Calculated properties

crystal & space group & system & theory & remark & result & measured \\
\hline
Co3Ni2 & P4/mmm & - & r2SCAN & - & length of lattice vector a 2.447 Å; c lattice constant 17.84 Å; density 9.146 g cm⁻³; average distance from each atom to its closest neighbor 2.447 Å & - \\
rhombohedral bismuth triselenide & R-3m & +1.5% uniaxial strain along [1-100] & HSE06+D3 & - & length of lattice vector a 4.176 Å; c lattice constant 29.36 Å; density 7.425 g cm⁻³; average distance from each atom to its closest neighbor 2.886 Å; shortest Bi–neighbor distance in the first coordination shell 2.840 Å; distance from Bi to its farthest first-shell neighbor 3.076 Å & unstrained Bi2Se3 (R-3m): a = 4.14, c = 28.59 Å, density = 7.51 g/cm³ (298 K) \\
Mn3PtPdNi7 & Pmmm & at 3 GPa & PBEsol & - & length of lattice vector a 3.630 Å; cell parameter along the b axis 3.646 Å; c lattice constant 10.43 Å; density 10.55 g cm⁻³; average distance from each atom to its closest neighbor 2.477 Å; shortest Pd–neighbor distance in the first coordination shell 2.573 Å & - \\
CuIn3 & Pm-3m & - & r2SCAN & - & length of lattice vector a 4.428 Å; density 7.803 g cm⁻³; average distance from each atom to its closest neighbor 3.131 Å & - \\
SnMo3S7Te & P3m1 & - & r2SCAN+D3(BJ) & - & length of lattice vector a 3.318 Å; c lattice constant 24.90 Å; density 5.306 g cm⁻³; average distance from each atom to its closest neighbor 2.477 Å; shortest S–neighbor distance in the first coordination shell 2.415 Å; distance from S to its farthest first-shell neighbor 2.521 Å & - \\
Sc2SeTe2 & R3m & -2.4% biaxial strain in the (0001) plane & r2SCAN+rVV10 & - & length of lattice vector a 3.933 Å; c lattice constant 60.47 Å; density 5.215 g cm⁻³; average distance from each atom to its closest neighbor 2.790 Å; shortest Se–neighbor distance in the first coordination shell 2.610 Å; distance from Se to its farthest first-shell neighbor 2.850 Å & - \\
CsAuF4 & P4/mmm & - & r2SCAN & - & length of lattice vector a 4.288 Å; c lattice constant 6.405 Å; density 5.723 g cm⁻³; average distance from each atom to its closest neighbor 2.248 Å & - \\
Li5HCl4 & I4/mmm & -1% uniaxial strain along [110] & HSE06 & - & length of lattice vector a 3.518 Å; c lattice constant 25.09 Å; density 1.899 g cm⁻³; average distance from each atom to its closest neighbor 2.293 Å; shortest H–neighbor distance in the first coordination shell 2.043 Å; distance from H to its farthest first-shell neighbor 2.043 Å & - \\
Mg4Sn3 & Immm & at 1.5 GPa & r2SCAN & doubtful: the k-mesh, or the interpolation on it, may be too coarse & length of lattice vector a 3.241 Å; cell parameter along the b axis 4.296 Å; c lattice constant 22.75 Å; shortest Mg–neighbor distance in the first coordination shell 3.054 Å; distance from Mg to its farthest first-shell neighbor 3.304 Å & - \\
AuCuFe2O4 & P-6m2 & - & r2SCAN & - & length of lattice vector a 3.031 Å; c lattice constant 11.92 Å; density 7.637 g cm⁻³; average distance from each atom to its closest neighbor 1.959 Å; shortest Au–neighbor distance in the first coordination shell 2.055 Å; distance from Au to its farthest first-shell neighbor 2.055 Å & - \\
TaMoIr2Co4 & Amm2 & - & r2SCAN & - & length of lattice vector a 4.230 Å; cell parameter along the b axis 5.327 Å; c lattice constant 9.128 Å; density 14.48 g cm⁻³; average distance from each atom to its closest neighbor 2.571 Å & - \\
C28H22O2S4 & P2_1/c & at 0.5 GPa & r2SCAN+D3(BJ) & - & length of lattice vector a 10.54 Å; c lattice constant 20.16 Å; density 1.517 g cm⁻³; average distance from each atom to its closest neighbor 1.191 Å; shortest H–neighbor distance in the first coordination shell 1.078 Å; distance from H to its farthest first-shell neighbor 1.090 Å & C28H22O2S4 (P21/c): a = 10.771, b = 5.514, c = 20.877 Å (single crystal, 293 K, single-crystal X-ray diffraction, on the paper's own axes) \\
Ge6SiC & P3m1 & - & r2SCAN & - & length of lattice vector a 3.814 Å; c lattice constant 12.55 Å; density 4.999 g cm⁻³; average distance from each atom to its closest neighbor 2.265 Å & - \\
NbSeSH & R3m & -1.5% uniaxial strain along [11-20] & HSE06+D3 & - & length of lattice vector a 3.341 Å; c lattice constant 19.41 Å; density 5.497 g cm⁻³; average distance from each atom to its closest neighbor 2.217 Å; shortest S–neighbor distance in the first coordination shell 2.487 Å; distance from S to its farthest first-shell neighbor 2.564 Å & - \\
gold & I4/mmm & - & r2SCAN & - & length of lattice vector a 3.507 Å; c lattice constant 2.887 Å; density 18.41 g cm⁻³; average distance from each atom to its closest neighbor 2.870 Å & Au (native gold, Fm-3m): density = 19.3 g/cm³ \\
FePt3Pd12 & P4/mmm & - & PBEsol & - & length of lattice vector a 3.866 Å; c lattice constant 15.49 Å; density 13.76 g cm⁻³; average distance from each atom to its closest neighbor 2.713 Å; shortest Pd–neighbor distance in the first coordination shell 2.679 Å; distance from Pd to its farthest first-shell neighbor 2.781 Å & - \\
tantalum diarsenide & C2/m & - & r2SCAN & - & length of lattice vector a 9.370 Å; cell parameter along the b axis 3.420 Å; c lattice constant 7.803 Å; density 10.13 g cm⁻³; average distance from each atom to its closest neighbor 2.602 Å; β (conventional cell) 119.8 ° & a = 9.35, b = 3.388, c = 7.76 Å (on the paper's own axes), density = 10.34 g/cm³ (NbAs2 type, X-ray density, X-ray diffraction) \\
RuRh2Al3 & P4/mmm & - & r2SCAN & - & length of lattice vector a 2.980 Å; c lattice constant 8.920 Å; density 8.130 g cm⁻³; average distance from each atom to its closest neighbor 2.560 Å & - \\
ScHfSn & P4/nmm & - & r2SCAN & - & length of lattice vector a 4.232 Å; c lattice constant 7.812 Å; density 8.120 g cm⁻³; average distance from each atom to its closest neighbor 3.009 Å & - \\
Ti4CoNiAl5 & Pm & -2% biaxial strain in the (010) plane & r2SCAN & - & length of lattice vector a 6.663 Å; cell parameter along the b axis 3.019 Å; c lattice constant 8.193 Å; density 4.487 g cm⁻³; average distance from each atom to its closest neighbor 2.473 Å; shortest Ni–neighbor distance in the first coordination shell 2.413 Å & - \\
MnCu4S5 & I-4 & - & PBEsol & - & length of lattice vector a 8.117 Å; c lattice constant 5.139 Å; density 4.605 g cm⁻³; average distance from each atom to its closest neighbor 2.171 Å; shortest S–neighbor distance in the first coordination shell 2.125 Å; distance from S to its farthest first-shell neighbor 2.267 Å & - \\
NbRu4Co3 & Cmm2 & at 1.5 GPa & PBEsol & - & length of lattice vector a 5.294 Å; cell parameter along the b axis 8.300 Å; c lattice constant 4.575 Å; density 11.14 g cm⁻³; average distance from each atom to its closest neighbor 2.526 Å; mean bond length between the Nb site and its 12 nearest neighbours 2.634 Å & - \\
PtPdHgIn & Pmmm & at 16 GPa & r2SCAN & doubtful & length of lattice vector a 3.721 Å; cell parameter along the b axis 4.155 Å; c lattice constant 4.186 Å; distance from Pt to its farthest first-shell neighbor 2.949 Å & - \\
IrCr2SbO8 & Cmmm & -0.75% uniaxial strain along [001] & r2SCAN & doubtful & length of lattice vector a 6.381 Å; cell parameter along the b axis 6.470 Å; c lattice constant 6.095 Å; density 7.206 g cm⁻³; average distance from each atom to its closest neighbor 1.956 Å; shortest Cr–neighbor distance in the first coordination shell 1.949 Å & - \\
barium monoaluminate & P6_322 & +1.2% biaxial strain in the (0001) plane & HSE06 & - & length of lattice vector a 5.272 Å; c lattice constant 8.844 Å; density 3.983 g cm⁻³; average distance from each atom to its closest neighbor 1.914 Å; shortest Al–neighbor distance in the first coordination shell 1.738 Å; distance from Al to its farthest first-shell neighbor 1.759 Å & unstrained BaAl2O4 (P63): density = 3.99 g/cm³; unstrained BaAl2O4 (hexagonal, P6322): a = 5.218 Å (subcell; superstructure doubles a, X-ray diffraction) \\
tungstic oxide & Pbcn & at 4 GPa & HSE06 & - & length of lattice vector a 7.291 Å; cell parameter along the b axis 7.620 Å; c lattice constant 7.402 Å; density 7.489 g cm⁻³; average distance from each atom to its closest neighbor 1.774 Å; shortest O–neighbor distance in the first coordination shell 1.749 Å & WO3 (orthorhombic, Pbcn) at ambient pressure: density = 7160 kg/m³ (298 K) \\
Ga3Al4P6As & R3m & +3.6% biaxial strain in the (0001) plane & HSE06 & - & length of lattice vector a 4.020 Å; c lattice constant 65.55 Å; density 3.139 g cm⁻³; average distance from each atom to its closest neighbor 2.381 Å; shortest As–neighbor distance in the first coordination shell 2.455 Å; distance from As to its farthest first-shell neighbor 2.461 Å & - \\
ilmenite-type CuVO3 & R-3 & +1.5% uniaxial strain along [0001] & r2SCAN & - & length of lattice vector a 4.918 Å; c lattice constant 14.27 Å; density 5.414 g cm⁻³; average distance from each atom to its closest neighbor 1.830 Å; shortest O–neighbor distance in the first coordination shell 1.779 Å; distance from O to its farthest first-shell neighbor 2.247 Å & - \\
Mn3Se4 & P6_3/m & no spin & r2SCAN & - & length of lattice vector a 9.178 Å; c lattice constant 3.421 Å; density 6.397 g cm⁻³; average distance from each atom to its closest neighbor 2.312 Å & - \\
high-pressure clinoenstatite (magnesium metasilicate) & C2/c & +2% biaxial strain in the (100) plane & r2SCAN & - & length of lattice vector a 9.394 Å; cell parameter along the b axis 8.975 Å; c lattice constant 5.087 Å; density 3.206 g cm⁻³; average distance from each atom to its closest neighbor 1.702 Å; shortest Mg–neighbor distance in the first coordination shell 1.994 Å & unstrained MgSiO3 (phase not stated): density = 3.21 g/cm³ (293 K) \\
Hf3TiFe8 & R3m & - & r2SCAN & doubtful & length of lattice vector a 4.938 Å; c lattice constant 24.19 Å; density 10.05 g cm⁻³; average distance from each atom to its closest neighbor 2.599 Å & - \\
PbHgS2 & P3m1 & at 2 GPa & r2SCAN & - & length of lattice vector a 4.149 Å; c lattice constant 7.822 Å; density 6.722 g cm⁻³; average distance from each atom to its closest neighbor 2.600 Å; mean bond length between the Hg site and its 4 nearest neighbours 2.542 Å & - \\